Simulation summary

With vdW-DF-cx, we obtain for MnRuP₄ (space group P2/m) (fixed MnRuAs₄ cell) a DOS within ~0.2 eV of EF of 0.333 states/eV per atom, a spin polarization near the Fermi level of -92.93 % and a highest spin moment of any atom of 1.179 μ_B.
Calculations on CaLa₂Mg (space group P4mm) (fixed CaLa₂Zn cell) with SCAN yield a DOS within ~0.2 eV of EF of 1.083 states/eV per atom and a Fermi velocity averaged over the Fermi surface of 3.096 10⁵ m/s.
Calculations on LaAu₂Zn₂ (space group I4/mmm) (ε_[001] = +1%, uniaxial) with HSE06 yield a theoretical bandgap of 0.0 eV.
Calculations on CuZn₂GaTe₄ (space group I4̄2m) (under biaxial strain of +1.6% in the (100) plane) with HSE06 yield a lowest zone-center optical phonon frequency (negative if imaginary) of 58.24 cm^-1.
With PBEsol, we obtain for Zr₆Si₂P (space group P6̄2m) (fixed Zr₆Al₂P cell) a DOS within ~0.2 eV of EF of 0.393 states/eV per atom.
With GFN1-xTB (tight binding), we obtain for B₄PAs₂Sb (space group Pmm2) a lowest zone-center optical phonon frequency (negative if imaginary) of 117.0 cm^-1.
With PBEsol, we obtain for CaGa2SiPN3 (space group Cm) a static dielectric constant of 14.
With PBEsol, we obtain for ordered In₀.₂₅Ga₀.₇₅N (space group Pm) a theoretical direct gap Eg,dir of 0.953 eV. When In0.25Ga0.75N (alloy, P63mc) is measured, the band gap is 2.55 eV (film, 105 nm, 295 K, optical transmission).